Calculated properties

Q: What does PBE give for AgLiNb₂O₆ (R3, No. 146)?
A: The cell volume per atom is 12.0 Å3/atom.

Task: estimate the LDA result for Ni₂Ag₃Cu₁₁ (P3m1, No. 156).
Answer: cell volume per atom 11.9 Å3/atom

Q: What does PBEsol give for BiInH₆ (I4/mmm, No. 139)?
A: The cell volume per atom is 16.0 Å3/atom.

Task: estimate the r2SCAN result for Hg6SSe2Te3 (P3m1).
Answer: cell volume per atom 32.0 Å3/atom

Measurements on MgAg (Pm-3m) find a volume of 16.85 Å³/atom (diffraction).
Q: What does r2SCAN+rVV10 give for B2 MgAg (Pm3̄m, No. 221)?
A: The cell volume per atom is 17.7 Å3/atom.

Experiment gives unstrained ZnS (F-43m) a volume of 19.84 Å³/atom (diffraction).
Task: estimate the LDA result for zinc-blende ZnS (F-43m) (-2% uniaxial strain along [111]).
Answer: cell volume per atom 18.4 Å3/atom

Task: estimate the GFN1-xTB (tight binding) result for InB₇P₈ (Pmm2, No. 25).
Answer: cell volume per atom 17.0 Å3/atom

Q: What does revPBE+D3 give for ordered HgS₀.₇₅Se₀.₂₅ (P3m1, No. 156)?
A: The cell volume per atom is 26.3 Å3/atom.

Task: estimate the r2SCAN result for W₂Co₂CuAl₃ (Pmmm, No. 47) (at 12 GPa).
Answer: cell volume per atom 12.5 Å3/atom

Task: estimate the PBE+D3 result for ordered In₀.₂Ga₀.₈As (R3m, No. 160).
Answer: cell volume per atom 24.5 Å3/atom

Q: What does PBEsol give for Pt₇PdGeSi₇ (Pm, No. 6)?
A: The cell volume per atom is 15.0 Å3/atom.

Q: What does PBEsol give for Ca₂Mg₄SbBi₃ (P3m1, No. 156)?
A: The cell volume per atom is 29.1 Å3/atom.

Experimentally, NbTe4 (P4/mcc) has a volume of 28.88 Å³/atom (diffraction).
Task: estimate the PBEsol result for NbTe4 (P4/mcc).
Answer: cell volume per atom 28.6 Å3/atom

Q: What does rev-vdW-DF2 give for ordered Ta₀.₅Nb₀.₅Te₂ (P6̄m2, No. 187) (+1% biaxial strain in the (0001) plane)?
A: The cell volume per atom is 27.3 Å3/atom.

In the lab, YTaO4 (P2/c) shows a volume of 12.25 Å³/atom (diffraction).
Task: estimate the PBE result for M'-YTaO₄ (P2/c, No. 13).
Answer: cell volume per atom 12.6 Å3/atom

Task: estimate the PBEsol+U result for MgSeO₄ (Cmcm, No. 63).
Answer: cell volume per atom 12.3 Å3/atom

Experimentally, unstrained Li3LaBi2 (P-3m1) has a volume of 24.06 Å³/atom (200 K, diffraction).
Task: estimate the RPBE result for Li₃LaBi₂ (P3̄m1, No. 164) (+1% biaxial strain in the (0001) plane).
Answer: cell volume per atom 25.9 Å3/atom

In experiments on MgTa2O6 (P42/mnm) at ambient pressure, the volume is 11.38 Å³/atom (diffraction).
Task: estimate the PBEsol result for trirutile-type MgTa₂O₆ (at 4 GPa).
Answer: cell volume per atom 11.2 Å3/atom

Q: What does SevenNet-0 (machine-learned potential) give for Nb₄CN₃ (Cmmm, No. 65)?
A: The cell volume per atom is 11.2 Å3/atom.

Task: estimate the r2SCAN result for CuGaW₂O₈ (P2, No. 3) (-3.6% uniaxial strain along [001]).
Answer: cell volume per atom 10.6 Å3/atom

Task: estimate the GFN1-xTB (tight binding) result for WTiS₄ (Imma, No. 74).
Answer: cell volume per atom 17.2 Å3/atom

In the lab, BaCl2 (Fm-3m) shows a volume of 32.95 Å³/atom (diffraction).
Task: estimate the PBE+D3(BJ) result for cubic BaCl₂.
Answer: cell volume per atom 32.3 Å3/atom

In experiments on unstrained FeN (F-43m), the volume is 9.99 Å³/atom (diffraction).
Task: estimate the PET-OMat-S (machine-learned potential) result for zinc-blende FeN (F-43m) (+1.5% biaxial strain in the (001) plane).
Answer: cell volume per atom 9.5 Å3/atom

Task: estimate the PET-OMAD-S (machine-learned potential) result for HfZr5Ti4Si6 (Amm2).
Answer: cell volume per atom 17.0 Å3/atom

When unstrained Rh5B4 (P63/mmc) is measured, the volume is 10.72 Å³/atom (diffraction).
Task: estimate the PET-OMAD-S (machine-learned potential) result for Rh5B4 (P63/mmc) (-1% uniaxial strain along [11-20]).
Answer: cell volume per atom 10.5 Å3/atom

As measured, unstrained Ni (Fm-3m) has a volume of 10.94 Å³/atom (293 K, diffraction).
Task: estimate the MEAM (force field) result for Ni (Fm-3m) (-0.5% biaxial strain in the (111) plane).
Answer: cell volume per atom 10.8 Å3/atom

Q: What does PBEsol give for K₂HgF₂Cl₂ (I4/mmm, No. 139)?
A: The cell volume per atom is 26.5 Å3/atom.

Task: estimate the PET-OMAD-S (machine-learned potential) result for TaNb3Si2C6 (P3m1).
Answer: cell volume per atom 12.8 Å3/atom

Task: estimate the r2SCAN result for rock-salt MgSe (Fm3̄m, No. 225).
Answer: cell volume per atom 20.4 Å3/atom

Task: estimate the rigid-ion Morse (force field) result for ordered Sn₀.₅Si₀.₅O₂ (Cmmm, No. 65) (-0.5% biaxial strain in the (001) plane).
Answer: cell volume per atom 10.0 Å3/atom

Task: estimate the r2SCAN result for Zr₆CN₃ (R3, No. 146).
Answer: cell volume per atom 14.7 Å3/atom

Task: estimate the PBE result for La₃LuO₆ (Pm, No. 6).
Answer: cell volume per atom 16.0 Å3/atom